tetragonal ordered Zr<sub>0.5</sub>Ti<sub>0.5</sub>NiGe<sub>2</sub> [P4mm], external pressure of 20 GPa | r²SCAN | a-axis lattice constant: 3.612 angstrom | length of lattice vector c: 8.345 angstrom | volumetric mass density: 8.342 g/cm³ | average nearest-neighbour interatomic distance: 2.462 angstrom | distance from titanium to the closest atom in its first coordination shell: 2.616 angstrom | distance from titanium to the furthest atom in its first coordination sphere: 2.719 angstrom
cubic inverse perovskite Ca<sub>3</sub>GeO | r²SCAN | a-axis lattice constant: 4.704 angstrom | volumetric mass density: 3.331 g/cm³ | average nearest-neighbour interatomic distance: 2.547 angstrom | distance from oxygen to the closest atom in its first coordination shell: 2.352 angstrom | distance from oxygen to the furthest atom in its first coordination sphere: 2.352 angstrom; vs experiment: a = 4.728 Å (diffraction)